Formula & System & Functional & Mean atomic volume [Å³/atom] & expt. \\
\hline
NaCl-type LaS & under 1.5 GPa pressure & DFT (PBEsol) & 24.1 & LaS (Fm-3m) at ambient pressure: volume 25.08 Å³/atom (diffraction) \\